Calculated properties

cubic HfPo [Fm-3m] by HSE06 hybrid DFT (remark: doubtful) -> Fermi velocity averaged over the Fermi surface 6.192 10⁵ m/s
Ti3Si5C8 [P3m1], on the lattice of Zr3Si5C8 by r2SCAN meta-GGA -> electron effective mass m* 1.28 m0
orthorhombic KAsHf2O6 [Amm2], under an applied pressure of 9 GPa by PBE0@PBE -> computed energy gap 5.87 eV
PbS [I4/mmm] by rev-vdW-DF2 -> cell volume per atom 26.5 Å³/atom; vs measured: PbS (Fm-3m): volume 25.98 Å³/atom (200 K, diffraction)
hexagonal Cd2WNbN4 [P-6m2], under an applied pressure of 5 GPa by PET-OMat-S (machine-learned potential) -> cell volume per atom 11.6 Å³/atom
tetragonal ordered PtGe0.5Si0.5 [P4/nmm] by PET-OMat-S (machine-learned potential) -> ΔEf -0.49 eV/atom
tetragonal WFe2Zn [P4/mmm] by DFT (PBEsol) -> cell volume per atom 12.4 Å³/atom
Y2ScGaO6 [R-3] by SevenNet-l3i5+D3(BJ) (machine-learned potential) (remark: without LO-TO splitting) -> ω_max(Γ) 690 cm⁻¹